{"compound": "zincblende SeZn", "space_group": "F-43m, No. 216", "method": "r²SCAN", "volume per atom [Å³/atom]": 23, "expt.": "volume = 22.76 Å³/atom (diffraction)"}
{"compound": "fluorite-type Cl2Sr", "space_group": "Fm-3m, No. 225", "system": "at 1.5 gigapascals", "method": "PET-OMAD-S (machine-learned potential)", "volume per atom [Å³/atom]": 26, "expt.": "Cl2Sr (Fm-3m) at ambient pressure: volume = 28.23 Å³/atom (diffraction)"}
{"compound": "Al2AsP", "space_group": "P-4m2, No. 115", "method": "PET-OMAD-S (machine-learned potential)", "volume per atom [Å³/atom]": 22}
{"compound": "Cd3S2Se", "space_group": "I-4m2", "method": "PBEsol+D3", "volume per atom [Å³/atom]": 25}
{"compound": "TiMo5Pt2", "space_group": "P-4m2", "method": "GGA-PBEsol", "volume per atom [Å³/atom]": 15}
{"compound": "tetragonal Pt2Si", "method": "r²SCAN", "volume per atom [Å³/atom]": 15, "expt.": "volume = 15.49 Å³/atom (diffraction)"}
{"compound": "cubic BAs", "space_group": "F-43m", "system": "+1.5% biaxial strain in the (001) plane", "method": "DFT-LDA", "volume per atom [Å³/atom]": 14, "expt.": "unstrained BAs (F-43m): volume = 13.63 Å³/atom (diffraction)"}
{"compound": "zincblende SZn", "system": "at 3 gigapascals", "method": "PET-OMAD-S (machine-learned potential)", "volume per atom [Å³/atom]": 19, "expt.": "SZn (F-43m) at ambient pressure: volume = 19.09 Å³/atom (diffraction)"}
{"compound": "Al2GaN4Sc", "space_group": "P4mm, No. 99", "system": "uniaxially strained by -1% along [001]", "method": "PET-MAD-S 1.6 (machine-learned potential)", "volume per atom [Å³/atom]": 9}
{"compound": "BaHI", "space_group": "P4/nmm, No. 129", "method": "GGA-PBE", "volume per atom [Å³/atom]": 30, "expt.": "volume = 28.73 Å³/atom (diffraction)"}
{"compound": "AlInN3Sc", "space_group": "P3m1, No. 156", "method": "r²SCAN+rVV10", "volume per atom [Å³/atom]": 11}
{"compound": "LiZnP", "space_group": "F-43m", "method": "DFT-LDA", "volume per atom [Å³/atom]": 15, "expt.": "volume = 16.08 Å³/atom (diffraction)"}
{"compound": "CaCl2", "space_group": "Fm-3m, No. 225", "method": "PBE+D3", "volume per atom [Å³/atom]": 25, "expt.": "CaCl2 (Pnnm): volume = 28.09 Å³/atom (diffraction)"}
{"compound": "zinc-blende GaSb", "space_group": "F-43m", "system": "at 3 GPa", "method": "PET-OMAD-S (machine-learned potential)", "volume per atom [Å³/atom]": 27}
{"compound": "Al3Pt2", "space_group": "P-3m1, No. 164", "system": "at 10 gigapascals", "method": "GGA-PBEsol", "volume per atom [Å³/atom]": 15}
{"compound": "SrAlSiH", "space_group": "P3m1", "system": "-1.5% biaxial strain in the (0001) plane", "method": "PET-OMat-S (machine-learned potential)", "volume per atom [Å³/atom]": 19}
{"compound": "CaF2", "space_group": "Fm-3m, No. 225", "method": "GGA-PBE", "volume per atom [Å³/atom]": 14, "expt.": "volume = 13.59 Å³/atom (diffraction)"}
{"compound": "zincblende AsIn", "space_group": "F-43m, No. 216", "system": "at 3 gigapascals", "method": "SCAN", "volume per atom [Å³/atom]": 27, "expt.": "AsIn (F-43m) at ambient pressure: volume = 27.79 Å³/atom (diffraction)"}
{"compound": "SrSn3Te4", "space_group": "Pm-3m", "method": "GGA-PBEsol", "volume per atom [Å³/atom]": 33}
{"compound": "InTe", "space_group": "Fm-3m, No. 225", "system": "at 6 gigapascals", "method": "PET-OMat-S (machine-learned potential)", "volume per atom [Å³/atom]": 28, "expt.": "InTe (Fm-3m) at ambient pressure: volume = 29.22 Å³/atom (diffraction)"}
{"compound": "C2HfSi", "space_group": "P3m1, No. 156", "system": "uniaxially strained by +3% along [1-100]", "method": "PET-OMat-S (machine-learned potential)", "volume per atom [Å³/atom]": 13}
{"compound": "Ag3Ga", "space_group": "P-3m1", "method": "GGA-PBEsol", "volume per atom [Å³/atom]": 17}
{"compound": "cubic BiK3", "method": "r²SCAN+D3(BJ)", "volume per atom [Å³/atom]": 38, "expt.": "BiK3 (P63/mmc): volume = 45.17 Å³/atom (diffraction)"}
{"compound": "Cu3Au-type PbPd3", "method": "PET-OMAD-S (machine-learned potential)", "volume per atom [Å³/atom]": 16, "expt.": "volume = 16.16 Å³/atom (diffraction)"}
{"compound": "BGaP2", "space_group": "R3m, No. 160", "system": "biaxial ε∥ = +2%, (0001) plane", "method": "PET-MAD-S 1.6+D3(BJ) (machine-learned potential)", "volume per atom [Å³/atom]": 16}
{"compound": "CdHgTe2", "space_group": "P3m1, No. 156", "method": "LAK", "volume per atom [Å³/atom]": 38}
{"compound": "anatase O2Ti", "method": "r²SCAN", "volume per atom [Å³/atom]": 11, "expt.": "volume = 11.36 Å³/atom (diffraction)"}
{"compound": "hexagonal Li3P", "space_group": "P63/mmc", "method": "RPBE", "volume per atom [Å³/atom]": 15, "expt.": "volume = 14.63 Å³/atom (167 K, diffraction)"}
{"compound": "half-Heusler YPdBi", "space_group": "F-43m", "method": "PET-OMAD-S (machine-learned potential)", "volume per atom [Å³/atom]": 24}
{"compound": "AlAsInP", "space_group": "Pmm2, No. 25", "system": "biaxial ε∥ = -1.5%, (001) plane", "method": "r²SCAN+D4", "volume per atom [Å³/atom]": 24}
{"compound": "D022 NbPd3", "method": "GGA-PBEsol", "volume per atom [Å³/atom]": 15, "expt.": "volume = 15.01 Å³/atom (diffraction)"}
{"compound": "phi-AgIn2", "system": "biaxial ε∥ = -0.5%, (001) plane", "method": "PET-MAD-S 1.6 (machine-learned potential)", "volume per atom [Å³/atom]": 22, "expt.": "unstrained AgIn2 (I4/mcm): volume = 22.17 Å³/atom (diffraction)"}